CSi7 in #160 by DFT (LDA) -> mean atomic volume 17 A^3/atom
K2TaNbO6 in #123, [100], [001] shear strain component = +1.2% by HSE06@PBE -> calculated bandgap energy 3.5 eV; vs expt.: unstrained KTa0.5Nb0.5O3 (alloy): band gap = 3.6 eV
NaLiCoF4 in P4122 by PBE+U -> formation enthalpy -2.8 eV/atom
Ge5SSe4 in #71 by PET-MAD-S 1.6 (machine-learned potential) (remark: without LO-TO splitting) -> highest-frequency Γ mode without LO–TO splitting 197 cm⁻¹
famatinite-type Cu3SbSe4, (001)-plane biaxial strain: +1% by DFT-PBEsol -> calculated bandgap energy 0.0 eV; vs expt.: unstrained Cu3SbSe4 (I-42m): band gap = 0.31 eV (300 K, reported gaps scatter widely, probably defects, absorption)
beta-iron monoboride, +0.75% uniaxial strain parallel to [010] by CHGNet 0.3.0 (machine-learned potential) -> mean atomic volume 8 A^3/atom; vs expt.: unstrained FeB (Pnma): volume = 8.23 Å³/atom (300 K, diffraction)
Ge2SbGaTe5 in #156, under an applied pressure of 2 GPa by rev-vdW-DF2 -> (V − V0)/V0 -4.306 %
AgWO3 in #221 by DFT-r2SCAN -> DOS within ~0.2 eV of EF 0.218 states/eV per atom
HfZr5N6 in #187 by WC -> DOS within ~0.4 eV of EF 0.276 states/eV per atom
In2B3Sb5 in R3m by DFT-PBEsol -> mean atomic volume 23 A^3/atom
titanium monocarbide in #225, in the VC lattice by DFT-r2SCAN -> Voigt-Reuss-Hill Poisson ratio ν_VRH 0.248, longitudinal sound velocity vl (polycrystalline) 11.76 km s⁻¹, transverse elastic wave velocity in the polycrystal 6.806 km s⁻¹, θD^el 1084 K; vs expt.: unstrained TiC (Fm-3m): longitudinal speed of sound = 10.09 km/s (ceramic, 96% dense, pulse-echo ultrasonic), transverse speed of sound = 6.1 km/s (ceramic, 96% dense, pulse-echo ultrasonic), Debye temperature = 935 K (single crystal, 295 K, from elastic constants, ultrasonic coherent pulse/cw velocities along [110]); unstrained TiC (face centered cubic, Fm-3m): Poisson's ratio = 0.19
Hf4WC5 in R-3m, +1.6% uniaxial strain along [0001] by LDA (VWN) -> DOS within ~0.2 eV of EF 0.202 states/eV per atom
PtSSe, two-dimensional structure by MS2 -> calculated bandgap energy 1.8 eV
calcium phosphide in #164, -2% uniaxial strain parallel to [11-20] by DFT-PBEsol -> static dielectric constant ε0 16
WVC2 in #25, (001)-plane biaxial strain: +2% by DFT-PBEsol -> longest C bond length in the first coordination shell 2.188 angstrom, ε⊥ (normal to the (001) plane) -1.420 %
Pd2Ni2SiGe3 in #6, +3.6% (001) biaxial strain, out-of-plane dimension fixed by DFT-PBEsol -> DOS within ~0.2 eV of EF 0.312 states/eV per atom, elastic strain energy 35.10 meV atom⁻¹, half-trace of the in-plane stress tensor (compression negative) 9.888 GPa
rock-salt mercuric sulfide, relaxed from R3m by rev-vdW-DF2 -> DOS within ~0.4 eV of EF 0.377 states/eV per atom, relative total energy (Cmcm phase taken as zero) -97.58 meV atom⁻¹
MoPdGe in #189 by PET-OMAD-S (machine-learned potential) -> bulk modulus K 208 GPa
VW in Cmmm, -3% biaxial strain in the (001) plane by DFT-PBEsol -> calculated bandgap energy 0.0 eV
Ag7In3 in #156 by DFT-PBE -> DOS within ~0.2 eV of EF 0.347 states/eV per atom
Mg3Sb2As2P2 in Cmm2, -0.5% uniaxial strain along [010] by MACE-MPA-0 (machine-learned potential) -> mean atomic volume 27 A^3/atom
lutetium chromite in #62, under an applied pressure of 9 GPa by DFT-PBEsol (remark: not the ground state; doubtful) -> smallest first-neighbour distance of lutetium 2.140 angstrom
GaB3N4 in #12 by rev-vdW-DF2 -> calculated minimum vertical band gap 1.841 eV
AlNbO4 in P-1 by DFT-r2SCAN -> static dielectric constant ε0 16; vs expt.: AlNbO4 (C2/m): static permittivity = 12 (ceramic, at microwave frequency)